DFT results

NbNi2Fe (P4/mmm) | SevenNet-0 (machine-learned potential) | minimum optical phonon frequency ω_min at the Γ point (imaginary modes negative) 106.2 1/cm
BeCd5Te6 (P3m1) | r²SCAN | cell length a 4.520 Å | c 22.52 Å | crystallographic density D_x 5.572 g/cm^3 | nearest-neighbor distance averaged over all atoms 2.743 Å | shortest center-to-vertex distance in the Cd coordination polyhedron 2.813 Å | longest Cd–neighbour distance in the first coordination sphere 2.834 Å
PtSbS (P213) | MS-PBEl | V/N 20.0 Å³ per atom
FrRbNaSb (P-3m1) | r²SCAN | conduction-band effective mass 0.14 mₑ
ordered Ga0.5Al0.5As0.75Sb0.25 (R3m) | PET-MAD-S 1.6 (machine-learned potential) | VRH shear modulus G 36.13 GPa | Young's modulus E in the Hill approximation 90.46 GPa | elastic stiffness constant C11 113.5 GPa | elastic stiffness constant C12 36.47 GPa | elastic stiffness constant C13 29.96 GPa | elastic stiffness constant C33 127.5 GPa
C2H12Ga2N2 (P21/c) | HSE06+D3 | theoretical smallest valence-to-conduction band gap at the same k-point 6.119 eV
ordered Hf0.5Ti0.5MoSi4 (P2) | r²SCAN | theoretical band gap 0.00 eV
RbKCuP (P21/m) | GGA-PBEsol | V/N 26.8 Å³ per atom
Ag5Sn (R32) | GGA-PBEsol | formation energy from the elements -0.04 eV per atom
Ca4Bi2O (I4/mmm), +2.4% [001]/[100] shear strain | r²SCAN | conduction-band effective mass 0.24 mₑ
Xe (P63/mmc) | DFT-LDA | harmonic average of the effective mass of holes over crystal directions 1.117 mₑ
HfCr2AlC2 (P63/mmc) | r2SCAN+rVV10 | theoretical band gap 0.00 eV
BaLiSeF (P4/nmm) | GGA-PBEsol | θ_D from elastic constants 281.3 K
ordered W1.5Mo0.5CuCo5 (P4/mmm) | MVS | DOS within ~0.4 eV of E_F 0.868 states/eV per atom | degree of spin polarisation around E_F -43.31 % | maximum local spin moment 1.595 μB
BaCuAs (I41md) | GGA-PBEsol | formation energy from the elements -0.74 eV per atom
MoRh (Pmma) | r2SCAN+SOC | DOS within ~0.4 eV of E_F 0.654 states/eV per atom
CuNi2VS4 (P-42m) | GGA-PBEsol | V/N 17.8 Å³ per atom
Mn3FeNi2 (P4/mmm) | PBEsol+DMFT | largest local d moment surviving at long times in the paramagnet 3.497 μB | max. d-shell μ_inst 3.660 μB
Ni8In2Sb (C2/m) | SevenNet-0 (machine-learned potential) | VRH shear modulus G 18.99 GPa | Young's modulus E in the Hill approximation 54.56 GPa | ν_H 0.436 | speed of sound (longitudinal, polycrystalline) 4.305 km/s | S-wave velocity of the polycrystalline material 1.445 km/s | θ_D from elastic constants 204.9 K
AlW8 (I4/mmm) | EAM (force field) | V/N 16.1 Å³ per atom
calcite-type FeBO3, under uniaxial strain of -2% in the [0001] direction | GGA-PBEsol | V/N 8.7 Å³ per atom [lab value: unstrained FeBO3 (R-3c): volume 8.95 Å³/atom (diffraction)]
ZnSc2GeN4 (I-42m), keeping the ZnGa2GeN4 lattice | GGA-PBEsol | elastic stiffness constant C33 285.5 GPa | elastic stiffness constant C44 21.55 GPa | ν_H 0.450
Fe3PtSi4 (R3) | DFT-LDA | theoretical band gap 0.00 eV
C14H10N4S4 (C2/m), under uniaxial strain of -2.4% in the [001] direction | rVV10 | V/N 10.9 Å³ per atom